Simulation summary

cuprite Cu2O, +1% biaxial strain in the (110) plane
functional: PET-OMAD-S+D3(BJ) (machine-learned potential)
cell volume per atom: 12.2 A^3/atom
observed: unstrained Cu2O (Pn-3m): volume 12.97 Å³/atom (diffraction)

Sb4O2S2TeSe (Cm, No. 8)
functional: HSE06+D3(BJ)
theoretical smallest direct gap: 0.978 eV

α-Ta2C (P-3m1), +1.6% biaxial strain in the (11-20) plane, other dimensions held
functional: HSE
theoretical E_gap: 0.00 eV
observed: unstrained Ta2C (P-3m1): band gap 0 eV (a metal, no gap)

Ta2Nb2AsN3 (Pmm2)
functional: GGA-PBEsol
ΔH_f: -0.91 eV atom⁻¹

Zn2AgNi2Ca (P-3m1, No. 164)
functional: HSE03
cell volume per atom: 17.0 A^3/atom

PdBaF6 (Fm-3m, No. 225)
functional: HSE
wavenumber of the lowest-lying optical phonon at the Brillouin zone centre (negative if imaginary): -25.07 cm^-1

GaMnRu2 (Fm-3m, No. 225), on the lattice of Co2MnGa
functional: r²SCAN
average nearest-neighbour interatomic distance: 2.458 Å
⟨d_NN⟩ (Ru site, 8-fold coordination): 2.458 Å

CaAgAsO4 (I-4)
functional: GGA-PBEsol
hole conductivity effective mass (directional harmonic mean): 4.624 m₀
G_VRH: 6.10 GPa
VRH-averaged elastic modulus E: 17.59 GPa
elastic constant C11: 73.94 GPa
elastic constant C12: 54.08 GPa